DFT results

Within PBE+D3(BJ), Cl substituting for Se (site 4 of 4) in Sn3S2Se4 [P3m1] (1 in 16) is found to have a calculated widest gap near the Fermi level of 0.343 eV and a calculated gap between filled and empty levels of 0.000 eV. Within PET-OMat-S (machine-learned potential), LuCoMnSi2 [I-4m2] is found to have an elastic constant C44 of 82.27 GPa. Within rigid-ion Morse (force field), ScAlO3 [R3c] is found to have a bulk modulus of 211 GPa. Measurements on ScAlO3 (Pnma) find a bulk modulus of 218 GPa (isothermal equation of state from diffraction to 5.2 GPa). the InBNSb(11-20) surface [R3m] (7.2 Å slab) was studied in GGA-PBEsol, where its mean distance to the nearest neighbour equals 1.830 Å, its distance between the film's outermost nuclei equals 5.920 Å and its shortest distance between two atoms equals 1.356 Å.